Calculations on a two-dimensional (2D) nanosheet of Al<sub>2</sub>SeS with GGA-PBE yield a computed E<sub>g</sub> (direct) of 2.685 eV.
With r²SCAN, we obtain for trimanganese tetraoxide [No. 141] (remark: not the ground state) a largest on-site spin moment of 3.966 μB. In the lab, Mn3O4 (I41/amd) shows an ordered moment of 4.34 μB (hausmannite, for Mn, 4.7 K, tetrahedral A site).
With GGA-PBEsol, we obtain for Zr<sub>2</sub>SrBaO<sub>6</sub> [No. 123] a formation energy per atom of -3.37 eV atom⁻¹.
Calculations on dicopper tin trisulfide [No. 9] ((001) in-plane biaxial strain of +2.4%) with WC yield a volume of 20.4 Å³/atom. In the lab, unstrained Cu2SnS3 (Cc) shows a volume of 20.11 Å³/atom (diffraction).